Task: estimate the PBEsol result for ordered Hf₀.₂₅Ti₀.₇₅As₀.₅P₀.₅ (P3m1, trigonal).
Answer: cell volume per atom 16 Å³ per atom

Q: What does SevenNet-0+D3(BJ) (machine-learned potential) give for yttrium bismuth copper oxide (Y₂BiCu₃O₆) (C2/m, monoclinic)?
A: The cell volume per atom is 16 Å³ per atom.

Q: What does PBEsol give for sodium thallium chromium chloride (NaTl₂CrCl₆) (P3̄m1, trigonal)?
A: The cell volume per atom is 28 Å³ per atom.

Task: estimate the PBEsol result for ordered RhAsTe₀.₇₅Se₀.₂₅ (R3, rhombohedral).
Answer: cell volume per atom 19 Å³ per atom

Task: estimate the PET-OMAD-S+D3(BJ) (machine-learned potential) result for KBr (potassium bromide) (R3m, rhombohedral).
Answer: cell volume per atom 33 Å³ per atom
As measured, KBr (Fm-3m) has a volume of 35.94 Å³/atom (diffraction).

Task: estimate the r2SCAN result for Rb4Mg4Bi3As (I4mm).
Answer: cell volume per atom 34 Å³ per atom

Task: estimate the HSE06 result for Ga₃BN₄ (P4̄3m, cubic).
Answer: cell volume per atom 10 Å³ per atom

Task: estimate the HSE06+D3 result for Bi2In3SbTe9 (Cm).
Answer: cell volume per atom 33 Å³ per atom

Q: What does HSE06 give for Sc3Hf (Pmmn)?
A: The cell volume per atom is 24 Å³ per atom.

Q: What does HSE06 give for ordered Ba₀.₇₅Sr₀.₂₅CaSn (Pm, monoclinic)?
A: The cell volume per atom is 38 Å³ per atom.

Q: What does PBEsol give for ordered Sn₀.₂Si₀.₈ (Imm2, orthorhombic)?
A: The cell volume per atom is 23 Å³ per atom.

Q: What does PET-OMat-S (machine-learned potential) give for Ta2C (P-31m)?
A: The cell volume per atom is 14 Å³ per atom.
Experimentally, Ta2C (P-3m1) has a volume of 13.77 Å³/atom (293 K, diffraction).

Q: What does r²SCAN+rVV10 give for cesium scandium sulfide (CsScS₂) (R3m, rhombohedral)?
A: The cell volume per atom is 26 Å³ per atom.

Task: estimate the r2SCAN result for the Mg-Rh-In compound Mg₅Rh₄In (P4/mmm, tetragonal).
Answer: cell volume per atom 16 Å³ per atom

Q: What does SevenNet-0 (machine-learned potential) give for Ta2Nb3Ru (Cmmm)?
A: The cell volume per atom is 18 Å³ per atom.

Q: What does rev-vdW-DF2 give for In₂Te₃ (diindium tritelluride) (C2/m, monoclinic)?
A: The cell volume per atom is 31 Å³ per atom.
Experimentally, In2Te3 (F-43m) has a volume of 35.18 Å³/atom (diffraction).

Task: estimate the PBEsol result for LaTeO₄F (C2/m, monoclinic).
Answer: cell volume per atom 18 Å³ per atom

Q: What does PBEsol give for the Ba-Pt-Cu compound Ba₂PtCu (R3m, rhombohedral)?
A: The cell volume per atom is 35 Å³ per atom.

Task: estimate the SevenNet-0 (machine-learned potential) result for lanthanum yttrium zirconium oxide (LaY₃Zr₄O₁₄) (R3̄m, rhombohedral).
Answer: cell volume per atom 14 Å³ per atom

Task: estimate the LDA result for γ-H₄NBr.
Answer: cell volume per atom 10 Å³ per atom
Experiment gives it a volume of 11.70 Å³/atom (diffraction).

Q: What does PBEsol+D3 give for beryllium zinc sulfide (BeZnS₂) (Pmn2₁, orthorhombic)?
A: The cell volume per atom is 16 Å³ per atom.

Q: What does PBEsol give for Cs₂Cd₂SPo₂ (C2/m, monoclinic)?
A: The cell volume per atom is 38 Å³ per atom.

Task: estimate the LAK result for BaSiN₂ (I4̄2d, tetragonal).
Answer: cell volume per atom 15 Å³ per atom
In experiments on BaSiN2 (Cmce), the volume is 15.09 Å³/atom (150 K, diffraction).

Task: estimate the HSE06 result for Cs₂TeCl₄I₂ (I4/mmm, tetragonal).
Answer: cell volume per atom 39 Å³ per atom